Calculated properties

According to PBE, a neutral vacancy on the tungsten sublattice in NbW (space group Cmmm) (32-atom host supercell, W-rich regime) has an E_f of 4.04 eV.
At the r²SCAN level, a neutral vacancy on the scandium sublattice in MgO4Sc2 (space group Fd-3m) (supercell size: 28 atoms) shows a net magnetic moment of the simulation cell (spin only) of 3 Bohr magnetons and a highest spin magnetic moment among all atomic sites of 0.439 Bohr magnetons.
At the PBE level, LaCo2GeSi (space group I4mm) shows an a of 4.017 Å, a lattice parameter c of 10.34 Å, a density of 7.117 g/cm3, an average nearest-neighbor distance ⟨d_NN⟩ of 2.477 Å and a separation of the closest pair of atoms of 2.282 Å.
According to r²SCAN, a neutral Ti-on-Si antisite (site 2 of 6) in HfZrTi2Si8 (space group Cm) (24-atom cell, from the pure elements) has an E_f of -0.26 eV.
At the PBE level, a (010)-oriented surface of NiPtSi2 (space group Pmc2_1) (thickness t = 5.9 Å) shows an E_vac − E_F of 4.74 eV.
According to PBEsol, the (11-20) surface of Hg2Zn3S5 (space group R3m) (5.9 Å film) has a calculated energy gap of 1.70 eV.
According to PBEsol, Co2InSb (space group C2/m) has a volume of 15.9 Å³/atom.
At the PBE level, a substitutional lead impurity at the tin site in C2SiSn (space group I-42d) (1 out of 8) shows a substitutional energy of 1.42 eV.
According to r²SCAN, a neutral vacancy on the tantalum sublattice in Ru3Ta (space group Pm-3m) (32-atom host supercell, Ta-rich regime) has an E_f of 4.60 eV.
According to MACE-MPA-0 (machine-learned potential), BaNb2O6 (space group P-31m) has a bulk modulus B of 82 GPa.
According to PBE, CdMg5O6 (space group C2/m) has a volume of 10.3 Å³/atom.
According to LDA, a substitutional phosphorus impurity at the silicon site (next to 1 Ge and 3 Sn) in GeSi2Sn (space group R3m) (1 out of 14) (remark: doubtful) has a substitutional energy of 0.03 eV.
In experiments on Ag2GeS3 (Cmc21), a = 11.788, b = 7.075, c = 6.343 Å (300 K, synchrotron powder XRD, on the paper's own axes) and the density is 4.828 g/cm³ (orthorhombic, calculated from lattice parameters, X-ray). According to r²SCAN, Ag2GeS3 (space group Cmc2_1) has an a of 11.80 Å, a cell length b of 7.031 Å, a lattice parameter c of 6.449 Å, a density of 4.772 g/cm3, an average nearest-neighbor distance ⟨d_NN⟩ of 2.309 Å and an Ag–neighbour distance averaged over the 4 closest atoms of 2.555 Å.
According to HSE06@PBE, a (100)-oriented surface of CdTe3Zn2 (space group I-4m2) (thickness t = 8.8 Å) has a calculated smallest direct gap of 2.421 eV.
According to PBEsol+D3(BJ), a (110)-oriented surface of CaLi2Si (space group P4/mmm) (thickness t = 10.0 Å) has an E_vac − E_F of 3.21 eV.
At the rVV10 level, a neutral vacancy on the tin sublattice in BiSbSnTe4 (space group C2/m) (supercell size: 42 atoms) shows an average nearest-neighbor outward relaxation at the defect site of -0.088 Å and a largest host-atom relaxation distance of 0.166 Å.
At the HSE06@PBE level, HfS2Se2Zr (space group Cm) shows a calculated energy gap of 1.49 eV.
At the r2SCAN+D3(BJ) level, a substitutional bromine impurity at the sulfur site in PtSSe3Sn (space group P3m1) (1 out of 4) shows an a of 3.751 Å, a lattice parameter c of 11.70 Å, an average of the 3 shortest interatomic distances from the doping site of 2.879 Å and a relative change in volume per atom of 2.889 %.
At the PBEsol level, MoTaW (space group Fmm2) shows a mean density of states in a window of roughly ±0.2 eV centred on E_F of 0.476 states/eV per atom.
At the PBE+D3 level, a (11-20)-oriented surface of CdMgS2 (space group P3m1) (thickness t = 6.1 Å) (remark: doubtful: it includes the strain energy of another functional's geometry) shows a γ_surf of 0.64 J/m^2.
At the LDA level, a sheet of S5SeSn2Ta (space group Cm) (layer count 1) shows a mean density of states in a window of roughly ±0.2 eV centred on E_F of 0.212 states/eV per atom.
At the MACE-MPA-0 (machine-learned potential) level, HfRhSi (space group P-62m) shows a C44 of 114.1 GPa, a maximum zone-centre vibrational frequency of the computational cell of 334.7 1/cm, a Poisson's ratio (Hill) of 0.303, a polycrystalline longitudinal sound velocity of 5.333 km s⁻¹, a transverse sound velocity v_t of the polycrystalline aggregate of 2.833 km s⁻¹ and a Θ_D (elastic) of 374.8 K.
At the PBE+D3(BJ) level, Mg2SeTe (space group P-4m2) shows a volume of 29.2 Å³/atom.
In experiments on In0.5Ga0.5N (alloy, wurtzite, P63mc), the band gap is 1.75 eV (film, 295 K, optical absorption). According to HSE06@PBE, the (11-20) surface of InGaN2 (space group P3m1) (5.0 Å film) has a calculated energy gap of 1.66 eV.